DFT results

triclinic Ag₂MgC₂O₆ in P1̄, No. 2
functional: SevenNet-l3i5 (machine-learned potential)
V/N: 11.6 Å^3/atom

monoclinic Ga₃SeS₂ in C2/m, No. 12
functional: PBE+D3(BJ)
cell parameter a: 19.06 angstrom
b: 3.676 angstrom
c-axis length: 8.071 angstrom
density: 4.282 g/cm^3
average nearest-neighbor distance ⟨d_NN⟩: 2.380 angstrom
conventional unit-cell parameter β: 105.0 °

triclinic cobalt nickel silicide (Co₄NiSi₁₀) in P1̄, No. 2
functional: PBE
cell parameter a: 3.793 angstrom
b: 6.568 angstrom
c-axis length: 8.499 angstrom

4H-germanium in P6₃/mmc, No. 194, (0001) slab, 13.1 Å film, hydrogen-capped
functional: PBE
computed energy gap: 0.22 eV

cubic sodium silver oxide (NaAgO) in F4̄3m, No. 216, (110) slab, 3.9 Å film
functional: PBEsol
average nearest-neighbor distance ⟨d_NN⟩: 2.095 angstrom
distance between the top and bottom atomic planes of the slab: 3.199 angstrom
shortest interatomic distance d_min: 2.030 angstrom

tetragonal lead germanide (PbGe₃) in P4̄m2, No. 115, neutral lead vacancy (V_Pb), 32-atom cell, Ge-rich
functional: PBE+rVV10L
remark: doubtful: it includes the strain energy of another functional's geometry
E_form: 1.69 eV

O3-NaTiO₂, zirconium incorporated on the titanium sublattice (Zr_Ti), 1 in 7
functional: LAK
electronic DOS in a window of about ±0.4 eV centered on the Fermi energy: 0.173 states/eV per atom

CaZn2Sb2 in P-3m1, Al substituting for Zn, 1 in 12
functional: r2SCAN
electronic DOS in a window of about ±0.4 eV centered on the Fermi energy: 0.123 states/eV per atom

Mg2Ag4SiGeTe8 in C2
functional: LDA
remark: doubtful: the gap is so narrow that the bands may be inverted
conduction-band effective mass: 0.07 m_0

trigonal gallium aluminum nitride (GaAlN₂) in P3m1, No. 156, (112̄0) slab, 7.9 Å film
functional: HSE06@PBE
electron affinity: 3.15 eV

δ-titanium(III) nitride
functional: r2SCAN
remark: doubtful: the k-mesh, or the interpolation on it, may be too coarse
electronic DOS in a window of about ±0.4 eV centered on the Fermi energy: 0.405 states/eV per atom

trigonal Ga₄Se₃S in P3m1, No. 156, neutral sulfur vacancy (V_S), 32-atom cell, from the pure elements
functional: PBE+D3
remark: doubtful: it includes the strain energy of another functional's geometry
E_form: 3.35 eV

cubic sodium hexafluoroarsenate(V) (NaAsF₆) in Fm3̄m, No. 225, (001) slab, 8.1 Å film
functional: PET-MAD-S 1.6 (machine-learned potential)
surface energy γ: 0.15 J/m2

rhombohedral titanium chromium carbide (TiCrC₂) in R3̄m, No. 166, (112̄0) slab, 4.4 Å film
functional: PBEsol
remark: doubtful
average nearest-neighbor distance ⟨d_NN⟩: 1.968 angstrom
distance between the top and bottom atomic planes of the slab: 3.041 angstrom
shortest interatomic distance d_min: 1.908 angstrom

α-PbO2-type SnO2 in Pbcn, (001) surface, 10.5 Å film
functional: r2SCAN
computed minimum vertical band gap: 1.084 eV
observed: SnO2 (Pbcn): band gap 3.74 eV (film, optical transmission)

gallium mononitride (GaN), (101̄0)-oriented film, about 8 Å thick, with B for the outermost Ga
functional: PBE0@PBE
computed energy gap: 4.03 eV